Calculated properties

[GGA-PBEsol] TiTaNb5N7 in Cm: mean density of states in a window of roughly ±0.4 eV centred on EF = 0.414 states/eV per atom
[r²SCAN] Mo2NbW in Fm-3m: atomic volume = 16 Å^3/atom
[MACE-MPA-0 (machine-learned potential)] MnS in R-3m: atomic volume = 17 Å^3/atom [experimental value: MnS (F-43m): volume 21.95 Å³/atom (diffraction)]
[GGA-PBE] InPd in Pm-3m: incompressibility = 114 GPa
[HSE06+D3(BJ)] Hg3CdMg2O6 in R3, ε_biax = -1% in the (0001) plane (remark: doubtful: it includes the strain energy of another functional's geometry): E(ε) − E(0) = -0.222 meV atom⁻¹
[MACE-MPA-0 (machine-learned potential)] SnPbS2 in Pmm2: atomic volume = 27 Å^3/atom
[PET-MAD-S 1.6 (machine-learned potential)] ordered AlP0.25Sb0.75 in Pmm2: atomic volume = 27 Å^3/atom
[r2SCAN+D3(BJ)] B2 CsCl: atomic volume = 34 Å^3/atom [experimental value: volume 34.84 Å³/atom (diffraction)]
[revPBE+D3(BJ)] Al3Cu2AgO6 in C2/m, ε_biax = -1.5% in the (001) plane: theoretical Eg (direct) = 2.168 eV
[PBE+D3(BJ)] ordered Mg0.5Zn0.5O in Pmma, ε_biax = -1% in the (100) plane: static εr = 14
[GGA-PBEsol] CsKGe2Br6 in Pm, -3% uniaxial strain along [100], other dimensions held: electron effective mass m* = 0.50 m_e
[GGA-PBEsol] VTaO4 in Cmmm, at 5 GPa: d_max from Ta to its first coordination shell = 1.992 Å, relative volume variation = -2.105 %
[rev-vdW-DF2] Ag2HfMoF12 in Cmmm, +1% uniaxial strain along [010]: d_max from Ag to its first coordination shell = 2.482 Å, average transverse strain = -0.047 %
[HSE06@PBE] ordered Ge0.5Sn2.5N4 in F-43m: theoretical bandgap energy = 1.5 eV
[GGA-PBEsol] CaGe in Cmcm, lattice parameters set to CaSi values: mean density of states in a window of roughly ±0.2 eV centred on EF = 0.440 states/eV per atom, ⟨vF⟩ = 4.146 10⁵ m/s
[LDA] Ni3PdPt4Si8 in Pm, ε_biax = -2.4% in the (001) plane: lattice parameter a = 5.264 Å, b = 3.372 Å, cell parameter along the c axis = 11.92 Å, D_calc = 10.10 g/cm^3, mean nearest-neighbour (NN) spacing = 2.328 Å, minimum first-shell distance around Ni = 2.274 Å
[r²SCAN] TaHfC2 in P4/mmm, at 15 GPa: atomic volume = 11 Å^3/atom
[GGA-PBE] Al2RhCo in P4/mmm, at 12 GPa: mean density of states in a window of roughly ±0.2 eV centred on EF = 0.366 states/eV per atom, spin polarization around the Fermi energy = 12.51 %, largest local spin magnetic moment μ_spin = 0.153 Bohr magnetons
[GGA-PBE] ZrWS4 in Pc, on the lattice of ZrWSe4: mean density of states in a window of roughly ±0.4 eV centred on EF = 0.590 states/eV per atom
[EAM (force field)] MoTa in Pm-3m (remark: without LO-TO splitting): maximum zone-center phonon frequency (no LO-TO splitting) = 174 cm-1
[LDA] BiPO4 in Cmcm: theoretical bandgap energy = 3.7 eV [experimental value: BiPO4 (P21/c): band gap 3.87 eV (powder, diffuse reflectance)]
[CHGNet 0.3.0 (machine-learned potential)] VCaO2Se in Amm2 (remark: without LO-TO splitting): maximum zone-center phonon frequency (no LO-TO splitting) = 492 cm-1
[MACE-MPA-0 (machine-learned potential)] Zr2CrN3 in I4/mmm: GH = 106.8 GPa, Hill Young's modulus EH = 277.8 GPa, elastic modulus C11 = 390.3 GPa, elastic modulus C12 = 168.6 GPa, elastic modulus C13 = 140.7 GPa, elastic modulus C33 = 405.5 GPa
[HSE] Mg2AsCl in R3m, on the lattice of Mg2PCl: theoretical Eg (direct) = 0.588 eV
[MACE-MPA-0 (machine-learned potential)] AgNb in Cmmm, lattice parameters set to MoAg values: GH = 40.44 GPa, Hill Young's modulus EH = 114.2 GPa
[GGA-PBEsol] AgIrTi6 in Pm-3: D_calc = 7.775 g/cm^3, mean nearest-neighbour (NN) spacing = 2.533 Å, lattice parameter a = 5.006 Å, mean Ag-site bond distance (CN = 12) = 2.812 Å
[LDA] ordered YSc0.5Ga0.5N2 in P4mm: formation energy from the elements = -1.7 eV atom⁻¹
[MACE-MPA-0 (machine-learned potential)] Ni3Pd2PtSi3 in Amm2: min. optical phonon freq. at Γ (imag. as negative) = 75.60 cm-1
[GGA-PBE] As2ScSbSe2Te4, free-standing 2D crystal (remark: doubtful): electron affinity (EA) = 4.8 eV
[GGA-PBE] C5Si7 in P3m1: formation energy from the elements = 0.5 eV atom⁻¹
[PBE+D3(BJ)] TaZr2TiSe8 in C2/m, ε_biax = -0.75% in the (100) plane: atomic volume = 22 Å^3/atom
[GGA-PBE] GaMn3 in Pm-3m: mean density of states in a window of roughly ±0.2 eV centred on EF = 1.375 states/eV per atom, ⟨vF⟩ = 2.074 10⁵ m/s, spin polarization around the Fermi energy = 47.11 %, largest local spin magnetic moment μ_spin = 1.496 Bohr magnetons [experimental value: GaMn3 (I4/mmm): ordered moment 2 μB (powder, for Mn, neutron diffraction)]